DFT results

We ran DFT-r2SCAN on a (312)-oriented surface of Zr$_{2}$Ir (I4/mcm) and found that its work function is 3.8 eV.

We ran DFT-r2SCAN on YPo (Fm$\bar{3}$m) and found that its formation energy is -1.1 eV per atom.

We ran DFT-r2SCAN on the (100) surface of Nd2NiO4 (P42/ncm) (remark: may be polar) and found that its surface energy is 2.1 J/m².

When Ag2SiSe3 (Cmc21) is calculated with DFT-r2SCAN, the bulk modulus is 48 GPa.

When SbS2 (P21) is calculated with r²SCAN+rVV10, the bulk modulus is 20 GPa.

We ran DFT-r2SCAN on LiHo$_{4}$Al$_{3}$ (I4/mmm) and found that its phonon-limited resistivity at 300 K along the best direction is 39.94 μΩ cm.

When a (010)-oriented surface of Ca$_{7}$Tl$_{2}$AlO$_{2}$ (Cmmm) is calculated with r²SCAN+rVV10, the work function is 3.2 eV.

When V$_{3}$CP (Cmcm) is calculated with DFT-r2SCAN, the resistivity at 300 K is 53 μΩ cm.

When PtSiSb (Pbca) is calculated with HSE06+D3, the highest vibration at Γ, without the longitudinal shift, in HSE06 is 469 cm⁻¹.

When Ca$_{4}$ZnO$_{5}$ (I4) is calculated with DFT-r2SCAN, the bulk modulus is 117 GPa.

When chalcopyrite-type CuPN$_{2}$ is calculated with DFT-r2SCAN, the lattice thermal conductivity in its best direction at 300 K by the Boltzmann equation in r2SCAN is 16.97 W/(m K) and the rise in the lattice thermal conductivity in r2SCAN at 300 K with one isotope of each element is 0.3 %.

We ran DFT-r2SCAN on Y3IrGa3 (Cmcm) (remark: the magnetic order is undecided) and found that its largest atomic moment is 0.06 μB, its magnetisation is 0.03 T, its size of the spin polarisation at Fermi level is 30 % and its lead of parallel spins over the best other order is 2 meV per magnetic atom.

We ran DFT-r2SCAN on the (311) surface of C15 TaV2 (Fd-3m) and found that its surface energy is 2.9 J/m².

When MgPt$_{8}$ (I4/mmm) is calculated with DFT-r2SCAN, the theoretical band gap is 0.0 eV.

When GeSiS4 (I-4) is calculated with DFT-r2SCAN, the shear modulus is 19 GPa and the Young's modulus is 46 GPa.

When α-MnMoO4-type CrVO$_{4}$ is calculated with DFT-HSE06, the theoretical band gap is 3.7 eV. Experiment gives CrVO4 (orthorhombic CrVO4-type (phase III), Cmcm) a band gap of 2.62 eV (powder, 300 K, optical absorption).

We ran DFT-r2SCAN on BaPd$_{2}$In (Pmmn) and found that its net magnetic moment is 0.0 μB per atom.

When Co3Al2B2 (P2/m) is calculated with DFT-r2SCAN, the formation energy is -0.4 eV per atom.

When Ti$_{4}$CN (Imma) is calculated with DFT-r2SCAN, the root-mean-square Fermi velocity is 2.87 10⁵ m/s, the plasma frequency along a is 2.82 eV, the plasma frequency along b is 2.78 eV and the plasma frequency along c is 2.74 eV.

When TaNi$_{9}$Sb$_{2}$ (P4/mmm) is calculated with DFT-r2SCAN (remark: the magnetic order is undecided), the net magnetic moment is 0.0 μB per atom.

When AgPt$_{2}$Se$_{2}$S$_{2}$ (P2/m) is calculated with r²SCAN+rVV10, the bulk modulus is 92 GPa.

We ran r²SCAN+U on ZnNiF$_{5}$ (C2/c) and found that its volume is 12 Å³ per atom.

When VMnCo$_{4}$Si$_{2}$ (R$\bar{3}$m) is calculated with DFT-r2SCAN, the shear modulus is 121 GPa and the Young's modulus is 309 GPa.

When a (0001)-oriented surface of Ca$_{4}$S$_{3}$ (R$\bar{3}$m) is calculated with r²SCAN+rVV10, the work function is 3.9 eV.